First-principles data

With r²SCAN, we obtain for CsB₁₂N₁₂(N₃) in No. 1 a formation energy of -1.19 eV per atom.
Calculations on Na₂CoF₄ in No. 55 with r²SCAN yield a density ρ of 3.59 g/cm3, an energy above the lowest-energy combination of other phases of -4 meV/atom and a crystal binding energy relative to isolated atoms of 4.16 eV per atom.
With r2SCANh, of the electrons alone, at long wavelengths, we obtain for RbHf₂TaO₇ in No. 62 a RI of 1.826 and a birefringence Δn of 0.174.
Calculations on Mg₂Zn₅Al₂(Br₂Cl)₂(OH)₁₄F₄ in No. 2 with an independent-particle absorption spectrum (r2SCAN+rVV10, shifted to HSE06's gap) yield a calculated absorption onset relative to the band gap of 0.23 eV and a birefringence (λ = 589 nm) of 0.620.
Experimentally, Sr2ZnSb2 (P63/mmc) has a thermal conductivity of 0.63 W/(m K) (polycrystal, 280 K, less the electrons' part, PPMS four-probe thermal transport). With Boltzmann equation in PET-MAD, on a structure that the potential relaxed and DFT didn't, we obtain for Sr₂ZnSb₂ in No. 36 (temperature: 300) an average phonon thermal conductivity at 300 K from Boltzmann transport with an ML potential of 1.05 W/mK, a maximum directional lattice thermal conductivity κ_lat at T = 300 K (BTE with MLIP force constants) of 1.47 W/mK, a min. principal κL (300 K, BTE, MLIP) of 0.71 W/mK, a lattice thermal conductivity anisotropy ratio κ_max/κ_min at 300 K (BTE, machine-learned potential) of 2.07, an average lattice thermal conductivity without isotope scattering at 300 K from the Boltzmann transport equation with a machine-learned interatomic potential of 1.06 W/mK and an average phonon broadening relative to mode frequency at 300 K from the BTE with a machine-learning force field of 3.04 %.
Calculations on Na₂ThAs₂ in No. 164 with r2SCAN+rVV10 yield a formation energy of -1.03 eV per atom.
With r²SCAN, we obtain for MgSc3CO3 in Pm-3m a polarised reflectance contrast ΔR at 555 nm of 0 points.
Calculations on Y₃BiAl₂O₉ in No. 14 with HSE06 yield a calculated bandgap of 4.37 eV.